Simulation summary

With r2SCAN+U+rVV10, we obtain for the (11-20) surface of CsNiBr3 [P63/mmc] (ending in Br over CsNiBr, from the bulk band edges) an electron affinity of 3.9 eV.

With HSE06, we obtain for MgCd₂O₃ (110) [Cmc2₁, #36] (outermost layer MgCdO, subsurface O, from the bulk band edges) an electron affinity of 4.3 eV.

With HSE06, we obtain for ordered Mg₀.₅Zn₀.₅O (11-20) [R-3m, #166] (outermost layer MgZnO₂, subsurface MgZnO₂, from the bulk band edges) an electron affinity of 1.8 eV.

With r2SCAN, we obtain for LaZn₂PN₄ (101) [I-42m, #121] (outermost layer a half layer of La, subsurface N, from the bulk band edges) an electron affinity of 0.7 eV.

With HSE06, we obtain for the (100) surface of In2O3 [Pbcn] (ending in O over In, from the bulk band edges) an electron affinity of 4.5 eV. When In2O3 (Ia-3) is measured, the electron affinity is 4.5 eV.

Calculations on Ag₂MgSiS₄ (112) [I-4, #82] (outermost layer S, subsurface Ag₂MgSi, from the bulk band edges) with HSE06 yield an electron affinity of 4.6 eV.

Calculations on cubic Cs₃Sb (100) (outermost layer a half layer of Cs, subsurface CsSb, from the bulk band edges) with HSE06 (remark: The ionisation energy lies outside the usual range, so it may be wrong) yield an electron affinity of 0.0 eV. In experiments on Cs3Sb (Fm-3m), the electron affinity is 0.45 eV (film, model fit to photoemission yield).

With r2SCAN+rVV10, we obtain for Ag₂InGaTe₄ (110) [I-4, #82] (outermost layer AgGaTe₂, subsurface Te, from the bulk band edges) an electron affinity of 4.5 eV.